Computed values

* gadolinium orthoferrite (GdFeO3): DFT (r2SCAN) theoretical band gap Eg 1.67 eV; vs experimental value: band gap 2.21 eV (powder, UV-vis absorption)
* Pr2Te4O11 (C2/c, monoclinic): r2SCAN0 (remark: 4f levels left out) theoretical band gap Eg 5.81 eV
* delafossite silver indium oxide (R-3m, rhombohedral): B3LYP theoretical band gap Eg 1.91 eV; vs experimental value: band gap 2.05 eV (3-layer polytype, powder, diffuse reflectance)
* CrC6O6 (Pnma): B3LYP (remark: it relaxed far from the starting structure) theoretical band gap Eg 5.34 eV
* potassium lead chloride (KPb2Cl5) (P21/c, monoclinic): BEEF-vdW theoretical band gap Eg 3.75 eV; vs experimental value: band gap 4.79 eV (monoclinic)
* CsSbSe2 (P21/c), on the r2SCAN+rVV10 structure: LC-ωPBE theoretical band gap Eg 6.27 eV
* elpasolite cesium silver bismuth bromide, geometry optimized at the r²SCAN+rVV10 level: LC-ωPBE theoretical band gap Eg 6.42 eV; vs experimental value: band gap 2.22 eV (cubic double perovskite, powder, UV-Vis absorption)
* diamond (carbon), at the r2SCAN geometry: G0W0@r2SCAN theoretical band gap Eg 5.80 eV; vs experimental value: band gap 5.5 eV (diamond)
* Li2MoO6Te (P21/c, monoclinic), at the r2SCAN geometry: DD-RSH-CAM with spin-orbit coupling theoretical band gap Eg 5.43 eV
* rock-salt AgBr (Fm-3m): vdW-DF-cx theoretical band gap Eg 0.56 eV; vs experimental value: band gap 2.5 eV (powder, UV-vis diffuse reflectance)
* V6BaO11 (P63/mmc, hexagonal): HSE06+D3 theoretical band gap Eg 1.52 eV
* ZrCuRbSe3 (Cmcm, orthorhombic): RPBE theoretical band gap Eg 0.35 eV; vs experimental value: band gap 0.95 eV (diffuse reflectance)
* ZnTmCsTe3 (Cmcm, orthorhombic): rVV10 (remark: 4f levels left out) theoretical band gap Eg 1.25 eV
* body-centered orthorhombic beryllium hydride: hybrid DFT (HSE06) theoretical band gap Eg 6.67 eV
* Tl4PbTe3 (I4/mcm), on the r2SCAN+rVV10 structure: r2SCANh theoretical band gap Eg 0.69 eV; vs experimental value: band gap 0.19 eV (tetragonal, single crystal, ellipsometry / UV-vis diffuse reflectance)
* defect chalcopyrite zinc gallium selenide (I-4, tetragonal), at the r2SCAN geometry: an optimally tuned hybrid with spin-orbit coupling theoretical band gap Eg 2.80 eV; vs experimental value: band gap 2.2 eV (defect chalcopyrite, 298 K, approximate)